| crystal | space group | system | theory | remark | magnetic moment [μ_B/atom] | measured |
|---|---|---|---|---|---|---|
| Ba₂VO₄ | #139 | (0 0 1) surface plane, thickness t = 6.6 Å | vdW-DF-cx | - | 0.09 | - |
| MnFe₃Co | - | slab model of the (010) surface, about 8 Å thick, orientation given in the ordered crystal's axes, with palladium in place of the outermost manganese | PBEsol | - | 2.01 | - |
| CoNi | #187 | - | PBEsol | - | 1.18 | CoNi (alloy, Fm-3m): saturation moment per atom = 1.235 μB (magnetic induction) |
| CsYMnBr6 | P312 | (11-20) surface, 10.5 Å film | PBEsol | - | 0.56 | - |
| Mn₂AuN | #166 | - | r2SCAN | - | 1.40 | - |
| Ba₂SmCu₃O₆ | #123 | - | MGGAC | - | 0.36 | - |
| HfNi₈ | #139 | - | PBEsol | - | 0.21 | - |
| La₂ZnCrO₆ | #148 | (11-20) surface plane, thickness t = 11.1 Å | r²SCAN+rVV10 | - | 0.20 | - |
| Rh₆NiPt | #65 | - | LDA | doubtful | 0.00 | - |
| CsCl-type GdCu | - | (1 1 0) surface plane, thickness t = 14.6 Å | HSE06 | - | 3.73 | - |
| LaUAs₂ | #123 | (1 1 0) surface plane, thickness t = 5.9 Å | PBEsol | - | 0.72 | - |
| Pt2Ni5 | C2/m | (001) surface, 5.7 Å film | PBEsol | - | 0.64 | - |
| KUF₆ | #148 | (11-20) surface plane, thickness t = 3.8 Å | EV93 | - | 0.12 | - |
| MnCuGa | #194 | (10-10) surface plane, thickness t = 10.6 Å | HSE06 | - | 1.32 | - |
| GdFe₂B₂ | #139 | (1 0 0) surface plane, thickness t = 7.2 Å | HISS | - | 2.20 | - |
| CaCo₄As₂ | - | slab model of the (100) surface, about 14 Å thick, orientation given in the ordered crystal's axes, with phosphorus in place of the outermost arsenic | PBEsol | doubtful | 0.22 | - |